First-principles data

AlB2-type manganese diboride by r²SCANh -> formation energy -0.27 eV per atom; vs experiment: formation enthalpy = -0.219 eV per atom (at 298 K, by high-temperature solution calorimetry)
alpha-potassium acid fluoride by HSE06+D3 (remark: the highest of several in any direction) -> LO phonon at Γ 1756 cm⁻¹
MnP-type cobalt monophosphide by vdW-DF-cx -> magnetic moment 0.00 μB per atom
1:2 ordered perovskite barium magnesium tantalum oxide by PBEsol -> formation energy -3.12 eV per atom
ZnHoCsTe3 [Cmcm] by HSE06+D3 -> lattice constant a 4.307 Å, lattice constant b 16.330 Å, lattice constant c 11.409 Å; vs experiment: a = 4.376, b = 16.721, c = 11.582 Å (153 K, diffraction, on the paper's own axes)
MgCu2-type Al2Lu by LAK -> formation energy -0.53 eV per atom
cyanospinel dipotassium tetracyanozincate by vdW-DF2 -> bulk modulus 20 GPa
beta-CdTeO3 [Pnma], on the r2SCAN structure by B3LYP -> theoretical least direct gap 4.34 eV
Au3Hf [Pmmn] by r²SCAN0 -> lattice constant a 4.835 Å, lattice constant b 6.015 Å, lattice constant c 4.891 Å
antifluorite dipotassium monosulfide, structure relaxed with r2SCAN+rVV10 by G0W0 from HSE06 -> theoretical least direct gap 4.81 eV
NaCl-type lanthanum mononitride by revPBE+D3 -> formation energy -1.37 eV per atom; vs experiment: formation enthalpy = -301.7 kJ/mol, or -1.5633 eV/atom (298 K)
Hg3AsS4Cl [P63mc], using the r²SCAN-relaxed structure by G0W0 from PBE -> theoretical band gap 2.39 eV; vs experiment: band gap = 2.41 eV (optical absorption)
α-bismuth orthoniobate by r²SCANh -> theoretical least direct gap 4.37 eV; vs experiment: BiNbO4 (P-1): band gap = 3.36 eV (powder, diffuse reflectance)
Pb3B3O10N [Pnma] by rev-vdW-DF2 -> volume 13.7 Å³ per atom; vs experiment: volume = 13.46 Å³/atom (293 K, diffraction)
Li6Rb5B11O22 [C2] by r²SCANh -> theoretical band gap 5.85 eV
α′-V2NaO5, using the r²SCAN-relaxed structure by PBEsol+U (remark: on the structure from r²SCAN) -> electronic permittivity 8.36; vs experiment: electronic permittivity = 4.9 (single crystal, along a, 300 K, oscillator fit to infrared reflectivity)
half-Heusler BiPdLa by r2SCAN -> theoretical least direct gap 0.61 eV
CTGS (calcium tantalum gallium silicate) by optB86b-vdW -> volume 12.4 Å³ per atom; vs experiment: volume = 12.35 Å³/atom (diffraction)
Ba3MgNb2O9 [P-3m1] by r²SCAN+rVV10 -> formation energy -3.29 eV per atom
CdHgSBr [Cmmm] by r2SCAN -> lattice constant a 9.670 Å, lattice constant b 16.811 Å, lattice constant c 5.472 Å
samarium sesquioxide (Sm2O3) [C2/m] by r²SCANh (remark: 4f levels left out) -> theoretical least direct gap 5.23 eV; vs experiment: Sm2O3 (B-form, C2/m): optical gap = 5.04 eV (film, 298 K, UV absorption edge)
barium manganese arsenide (BaMn2As2) [I4/mmm] by BLYP (remark: in its own antiferromagnetic order) -> magnetic moment 0.00 μB per atom
rubidium tetrachlorocuprate(II) (Rb2CuCl4) [Cmce] by vdW-DF2 -> theoretical least direct gap 0.81 eV
InBiBa2Se5 [Cmc21] by HSE06 -> theoretical band gap 1.83 eV; vs experiment: optical gap = 1.4 eV (powder, 298 K, diffuse reflectance)
orthorhombic TiYO3 by r²SCAN+U -> spin moment of Ti 0.68 μB; vs experiment: ordered moment = 0.753 μB (for Ti, the component along the 7.6 Å axis, at 2 K, by neutron diffraction, on a powder)
CdCs2Ge3Se8 [P212121] by HSEsol -> formation energy -0.73 eV per atom
delafossite copper(I) chromite by PBE -> elastic constant C33 442 GPa, elastic constant C44 32.8 GPa, elastic constant C66 60.8 GPa; vs experiment: C33 = 470 GPa (experimental value quoted from Aktas et al.)
lanthanum copper oxytelluride (LaCuOTe) [P4/nmm] by PBE0 -> volume 20.5 Å³ per atom
cadmium tin diphosphide chalcopyrite, structure relaxed with r2SCAN+rVV10 by r²SCAN+rVV10 with independent particles and HSE06's gap, where absorption reaches 1 per μm -> theoretical optical gap 1.32 eV; vs experiment: band gap = 1.17 eV (chalcopyrite, direct, lowest interband transition A)
KYbSiS4 [P21] by HSE06 -> theoretical band gap 2.12 eV; vs experiment: KYbSiS4 (monoclinic): band gap = 2.34 eV (single crystal)
ScGdS3 [Pnma] by r2SCAN -> volume 21.6 Å³ per atom; vs experiment: volume = 21.24 Å³/atom (diffraction)
Pd2In3 [P-3m1] by r²SCAN0 -> lattice constant a 4.537 Å, lattice constant c 5.510 Å; vs experiment: a = 4.53, c = 5.5 Å (D5_13 type)